At the GGA-PBE level, E-phase TiNiSi shows a lattice constant a of 6.159 Å, a lattice constant b of 3.664 Å, a lattice constant c of 7.030 Å, a density of 5.638 g/cm³, a mean distance to the nearest neighbour of 2.401 Å and a shortest distance between two atoms of 2.308 Å. In experiments on TiNiSi (Pnma), a = 6.139 Å (powder, Guinier X-ray diffraction, on the paper's own axes).
According to GGA-PBEsol, a substitutional chlorine impurity at the selenium site (6-fold site) in Gd4TiO4Se4 [C2/m] (Cl doping level: 12.5%) has a lattice constant a of 15.68 Å, a lattice constant b of 3.732 Å, a lattice constant c of 9.597 Å, a mean distance from the doped site to its 6 nearest neighbours of 3.127 Å and a change in volume per atom of -0.319 %.
At the GGA-PBE level, Mg2Cd2SeTe3 [Amm2] shows a lattice constant a of 4.561 Å, a lattice constant b of 9.141 Å and a lattice constant c of 12.85 Å.
At the r²SCAN level, Si substituting for P (site 2 of 4) in AlIn2GaP4 [Pm] (12.5% Si) shows a lattice constant a of 6.678 Å, a lattice constant b of 4.004 Å, a lattice constant c of 6.946 Å, a mean distance from the doped site to its 4 nearest neighbours of 2.503 Å and a change in volume per atom of 1.258 %.
According to GGA-PBE, MgZn3O4 [Amm2] has a lattice constant a of 3.292 Å, a lattice constant b of 7.913 Å, a lattice constant c of 7.890 Å, a density of 4.596 g/cm³, a mean distance to the nearest neighbour of 1.967 Å and a shortest distance between two atoms of 1.960 Å.
At the GGA-PBE level, PdTeSe [C2/m] shows a lattice constant a of 12.00 Å, a lattice constant b of 3.953 Å, a lattice constant c of 6.863 Å, a density of 7.606 g/cm³, a mean distance to the nearest neighbour of 2.609 Å and a β of the conventional cell of 122.9 °.
At the rev-vdW-DF2 level, 3R-molybdenum(IV) telluride [R3m] shows a lattice constant a of 3.556 Å, a lattice constant c of 21.16 Å, a density of 7.550 g/cm³, a mean distance to the nearest neighbour of 2.739 Å and a mean spacing of the layers of 7.054 Å. As measured, MoTe2 (hexagonal, P63/mmc) has a density of 7.7 g/cm³ (298 K).
At the GGA-PBE level, LaY2ScO6 [R3] shows a lattice constant a of 5.819 Å and a lattice constant c of 14.80 Å.